- YLuCl$_{6}$ in C2, #5, under uniaxial strain of +1% in the [100] direction, other dimensions fixed: SCAN theoretical lowest direct bandgap 5.317 eV
- Al3GaO6 in Cm, -4.5% biaxial strain in the (010) plane, other dimensions held: HSE06@PBE theoretical lowest direct bandgap 6.724 eV; vs lab value: Al3GaO6 (alloy, R-3c): band gap 7.88 eV (film, XPS energy-loss onset)
- Al$_{4}$Te$_{2}$SeS in P3m1, #156: DFT (LDA) theoretical lowest direct bandgap 1.006 eV
- Al$_{2}$AsP in P$\bar{4}$m2, #115, +3% [001] uniaxial strain: PBE0@PBE theoretical lowest direct bandgap 2.837 eV
- cinnabar HgTe: GW (G₀W₀@PBEsol) theoretical lowest direct bandgap 0.793 eV; vs lab value: HgTe (zincblende, F-43m): band gap 0.0 eV (298 K, zero-gap, direct)
- HfZrO$_{4}$ in P$\bar{4}$m2, #115, +1.6% equibiaxial strain in (110), other strain components zero: PBE0@PBE theoretical lowest direct bandgap 7.013 eV
- CdZn$_{5}$S$_{6}$ in P3m1, #156: GLLB-SC theoretical lowest direct bandgap 2.965 eV
- HfSnO$_{4}$ in P$\bar{4}$m2, #115: DFT-HSE06 theoretical lowest direct bandgap 3.394 eV
- ScTaO$_{4}$ in P$\bar{1}$, #2, +1% [100] uniaxial strain: HSEsol theoretical lowest direct bandgap 4.990 eV
- ZrSSe in P3m1, #156: GW (G₀W₀@PBE) theoretical lowest direct bandgap 2.007 eV
- Ti$_{2}$CO$_{6}$ in C222, #21: DFT-PBE theoretical lowest direct bandgap 3.101 eV
- AlN in P63/mmc, at 2 GPa: GW (G₀W₀@PBE) theoretical lowest direct bandgap 3.791 eV; vs lab value: AlN (F-43m): smallest direct gap 5.93 eV (film, spectroscopic ellipsometry)